Sc4Hf2TlIn in P4/mmm (+0.75% biaxial strain in the (001) plane) was studied in HSE12s, where its theoretical Eg equals 0.0 eV.

Within LAK, Rb2Cd2SbBi in #99 is found to have a theoretical Eg of 0.0 eV.

Within rSCAN, CeRhIn in P-62m is found to have a theoretical Eg of 0.0 eV.

Ti3In intermetallic in #63 was studied in DFT-HSE06, where its theoretical Eg equals 0.0 eV.

CaSe (calcium selenide) in #166 was studied in HSE06+D3, where its theoretical Eg equals 3.4 eV. In experiments on CaSe (NaCl structure, Fm-3m), the band gap is 3.85 eV (2 K, indirect, X-Gamma).

VTiTaGe3 (vanadium titanium tantalum germanide) in #44 (pressure: 5 GPa) was studied in DFT-PBEsol, where its theoretical Eg equals 0.0 eV.

Within DFT-PBEsol, ordered MgW0.5Mo0.5N2 in #187 is found to have a theoretical Eg of 0.6 eV.

Within DFT-r2SCAN, Sr2Nb2O7 in Cmc21 (-1.6% uniaxial strain along [001]) is found to have a theoretical Eg of 3.1 eV. Experiment gives unstrained Sr2Nb2O7 (layered perovskite, Cmc21) a band gap of 4.0 eV.

Within HSE12s, FePt3 in I4/mmm (-0.75% biaxial strain in the (001) plane) is found to have a theoretical Eg of 0.0 eV.

Within DFT-HSE06, TiMo5Ir2 intermetallic in #115 is found to have a theoretical Eg of 0.0 eV.

Within DFT-r2SCAN, GaAl2N3 (gallium aluminum nitride) in #38 is found to have a theoretical Eg of 2.9 eV. In the lab, GaAl2N3 (alloy, P63mc) shows a band gap of 4.87 eV (film, optical transmittance and reflectance).

Within DFT-HSE06, SrB2S4 in #148 is found to have a theoretical Eg of 4.0 eV.

Sc4Sb2SiP in #164 was studied in BEEF-vdW, where its theoretical Eg equals 0.0 eV.

Within SCAN+rVV10, ordered Cd0.8Hg0.2Se in #82 is found to have a theoretical Eg of 0.5 eV.

Pd3Cu3Au2 intermetallic in #65 ((001) in-plane biaxial strain of +2%) was studied in LAK, where its theoretical Eg equals 0.0 eV.

Within DFT-HSE06, Ge4Se3Te in Pm is found to have a theoretical Eg of 0.9 eV.

Within DFT-PBEsol, Ag2CuSiSTe3 in Cm is found to have a theoretical Eg of 0.0 eV.

Within DFT (LDA), ordered MnAl0.5In0.5 in #123 is found to have a theoretical Eg of 0.0 eV.

C7H8O2Te in #2 (pressure: 4 GPa) was studied in r2SCAN+D3(BJ), where its theoretical Eg equals 1.7 eV.

Mg2Cu intermetallic in #164 was studied in DFT-HSE06, where its theoretical Eg equals 0.0 eV. In experiments on Mg2Cu (Fddd), the band gap is 0 eV (metallic, no gap).

Within DD-r2SCANH+SOC, C5H4Cl2OS2 in C2/c is found to have a theoretical Eg of 5.4 eV.

ZrTiSnS6 in R3 (+2% biaxial strain in the (0001) plane) was studied in DFT (LDA), where its theoretical Eg equals 0.0 eV.

MgLaNi2Sb2 (magnesium lanthanum nickel antimonide) in #164 was studied in DFT-HSE06, where its theoretical Eg equals 0.0 eV.

rutile SnO2 in P42/mnm (-1.5% biaxial strain in the (100) plane) was studied in vdW-DF3-opt1, where its theoretical Eg equals 1.2 eV. Experimentally, unstrained SnO2 (rutile, P42/mnm) has a band gap of 3.7 eV (0 K).

Within DFT-PBEsol, Pt4NiAl2Co3 in Amm2 is found to have a theoretical Eg of 0.0 eV.

Pt6Co5Si (platinum cobalt silicide) in #65 was studied in DFT-HSE06, where its theoretical Eg equals 0.0 eV.

Y2Fe2In intermetallic in #65 ((010) in-plane biaxial strain of +0.8%) was studied in DFT-r2SCAN, where its theoretical Eg equals 0.0 eV.

Within SG4, CuAgSi4As6 in #8 (cell parameters taken from CuAgSi4P6) (remark: doubtful: the gap is so narrow that the bands may be crossed or inverted) is found to have a theoretical Eg of 0.1 eV.

Within RS-DDH, ScBr2I in #12 ((001) in-plane biaxial strain of -1.2%) is found to have a theoretical Eg of 4.2 eV.

CoRuNi2 intermetallic in #25 (ordered variant in P4mm) was studied in BEEF-vdW, where its theoretical Eg equals 0.0 eV.

Zn4O3S in I-42m was studied in CAM-B3LYP, where its theoretical Eg equals 5.3 eV.

Within DFT-HSE06, EuZnIn intermetallic in #44 ((001) in-plane biaxial strain of +0.8%) is found to have a theoretical Eg of 0.0 eV.